DFT results

According to SevenNet-0 (machine-learned potential), As incorporated on the Te sublattice (As_Te) in Li5GaN2Te in P4/mmm, No. 123 (sublattice concentration 1/4) has a substitution energy of 0.14 eV. At the DFT (PBEsol) level, the CaZn2P2 (11-20) surface in P-3m1, No. 164 (film thickness 8.0 Å) shows a surface energy of 0.87 J/m2. According to DFT (PBEsol), the ZrTi2N3 (010) surface in Immm, No. 71 (film thickness 4.4 Å) has a mean distance to the nearest neighbour of 2.090 Å, a distance between the film's outermost nuclei of 2.287 Å and a shortest distance between two atoms of 2.060 Å. According to vdW-DF, Cu substituting for Au in Au in Fm-3m (1 in 27) (remark: doubtful) has a density of states within about 0.4 eV of the Fermi level of 0.324 states/eV per atom. According to DFT (r2SCAN), a neutral Ti monovacancy (V_Ti) in ZrTiNbN3 in Imm2, No. 44 (calculated in a cell of 30 atoms) has a mean outward shift of the defect site's first shell of neighbours of 0.123 Å and a largest shift of a host atom of 0.173 Å. At the WC level, P substituting for C (next to 3 Nb and 3 Ta) in TaNbC2 in P-6m2 (under +1.5% of biaxial strain in the (0001) plane, 25% P) shows a density of states within about 0.4 eV of the Fermi level of 0.639 states/eV per atom. According to vdW-DF-cx, the ordered AlP0.5As0.5 (11-20) surface in R3m, No. 160 (film thickness 15.8 Å) has an electron affinity of 4.33 eV. At the PET-OMAD-S (machine-learned potential) level, LaScGe2Si2 in P2 shows a volume of 20.2 Å³/atom. According to DFT (PBEsol), a neutral Zr vacancy in ZrMoN2 in P-6m2 (36-atom cell) has a mean outward shift of the defect site's first shell of neighbours of 0.062 Å and a largest shift of a host atom of 0.073 Å. At the vdW-DF-C09 level, the CuPt-ordered InAs0.5Sb0.5 (11-20) surface in R3m, No. 160 (film thickness 4.4 Å) shows a theoretical smallest direct gap of 1.682 eV. In experiments on InAs0.5Sb0.5 (alloy, zinc blende, F-43m), the band gap is 0.11 eV (film, 5 K, magneto-infrared transmission). According to DFT (PBE), marcasite-type copper diselenide has a density of states within about 0.4 eV of the Fermi level of 0.492 states/eV per atom. At the MACE-MPA-0 (machine-learned potential) level, WPb2 in P6_222, No. 180 shows a volume of 22.2 Å³/atom.